Simulation summary

Crystal & Space group & expt. & Method & Atomic volume [Å³/atom] \\
\hline
Ca4PrO(BO3)3 & Cm & volume = 13.05 Å³/atom (296 K, diffraction) & DFT (LDA) & 12 \\
rock-salt ThC & Fm-3m & - & rVV10 & 20 \\
thiospinel Rh$_2$CuS$_4$ & - & volume = 16.76 Å³/atom (diffraction) & r2SCAN+rVV10 & 17 \\
CoNb$_2$O$_6$ (cobalt niobate) & Pbcn & volume = 11.32 Å³/atom (diffraction) & r2SCAN+D4 & 11 \\
GdFe$_3$(BO$_3$)$_4$ (gadolinium iron borate) & R32 & volume = 9.87 Å³/atom (297 K, diffraction) & vdW-DF-cx & 10 \\
magnesium aluminum oxide spinel & - & volume = 9.42 Å³/atom (diffraction) & rev-vdW-DF2 & 10 \\
MoSi2-type Al$_2$Os & - & - & DFT (r2SCAN) & 14 \\
Os$_4$LaSb$_{12}$ & Im$\bar{3}$ & - & MS2 & 24 \\
FeGeO$_6$H$_6$ & P1 & - & rVV10 & 8 \\
bromellite (beryllia) & - & volume = 6.90 Å³/atom (diffraction) & hybrid DFT (HSE06) & 7 \\
C14 Laves phase Fe$_2$Ta & - & - & PET-OMat (a learned potential that was trained on PBE), at its own relaxed structure and not DFT's & 13 \\
In$_2$Zn$_2$S$_5$ & R3m & volume = 22.00 Å³/atom (diffraction) & revPBE & 24 \\